formula & space group & case & functional & remark & result & lab value \\
\hline
KHI2 & I4/mcm & - & EV93 & doubtful & hole effective mass (harmonic mean over directions) 0.903 m_0 & - \\
BeInAlTe3Se & P1 & - & r2SCAN & - & bulk modulus K 38 GPa & - \\
CdRhNiHg intermetallic & F-43m & - & HSE06 & - & bulk modulus K 142 GPa & - \\
quartz (SiO2) & P3_221 & -1% (0001) biaxial strain & Vashishta (force field) & - & energy difference ΔE with respect to the unstrained lattice 0.591 meV per atom; mean in-plane normal stress in the tension-positive convention -0.768 GPa & - \\
CuSnF6 & P-1 & -4.5% uniaxial strain along [010] & HSE06 & - & a 5.177 Å; length of lattice vector b 5.130 Å; c-axis length 5.435 Å; crystal density 4.444 g/cc; average distance from each atom to its closest neighbor 1.934 Å; minimum first-shell distance around Cu 1.930 Å & - \\
NaBiSTe & R3m & - & PET-OMAD-S (machine-learned potential) & - & single-crystal elastic constant C44 21.96 GPa; Poisson's ratio (Voigt–Reuss–Hill average) 0.238; polycrystalline P-wave velocity 3.131 km/s; transverse wave speed cT in a polycrystalline solid 1.837 km/s; elastic-constant Debye temperature TD 200.5 K & - \\
Cs2SrGe2Se2S2 & C2/m & using the Cs2SrSn2Se2S2 cell parameters & r2SCAN & - & frequency of the lowest Γ-point optical mode (negative values denote imaginary frequencies) 25.56 cm-1 & - \\
KPbSb & P4/nmm & - & PET-OMAD-S (machine-learned potential) & - & frequency of the lowest Γ-point optical mode (negative values denote imaginary frequencies) 51.70 cm-1 & - \\
Ga3AsBi2 & P3m1 & - & r2SCAN & - & crystal density 6.735 g/cc; average distance from each atom to its closest neighbor 2.600 Å; a 4.334 Å; c-axis length 10.64 Å; Bi-site bond length averaged over the 4 nearest neighbours 2.705 Å & - \\
Ca3SeC3 & Cmmm & +1.5% uniaxial strain along [010] & HSE06 & - & volume 21.3 Å3/atom & - \\
Mg2Cd3Se2Te3 & Imm2 & - & r²SCAN+D4 & - & hole effective mass (harmonic mean over directions) 0.366 m_0 & - \\
In4AlAsBi4 & R3m & - & r2SCAN & doubtful & lattice thermal conductivity parallel to c (300 K) 3.416 W/m-K & - \\
TiMnRhGe & F-43m & - & vdW-DF3-opt2 & - & frequency of the lowest Γ-point optical mode (negative values denote imaginary frequencies) 211.1 cm-1 & - \\
Bi2SiO5 & Cmc2_1 & - & PBEsol & without LO-TO splitting & highest Γ-point phonon frequency 1004 cm-1 & - \\
TaPd2Ga intermetallic & P4/mmm & - & r2SCAN & - & density of states within about 0.2 eV of the Fermi energy 0.593 states/eV per atom; mean magnitude of the group velocity on the Fermi surface 5.348 10⁵ m/s; direction-averaged ωp 6.086 eV; ωp (basal plane) 6.378 eV; directionally averaged resistivity–mean free path product 8.902 10⁻¹⁶ Ω m²; ab-plane ρ × λ 7.854 10⁻¹⁶ Ω m² & - \\
rock-salt ZnO & Fm-3m & -1% uniaxial strain along [111] & r2SCAN & without LO-TO splitting & highest Γ-point phonon frequency 246 cm-1 & unstrained ZnO (P63mc): highest zone-centre phonon 551.7 cm⁻¹ (single crystal, 10 K, inelastic neutron scattering) \\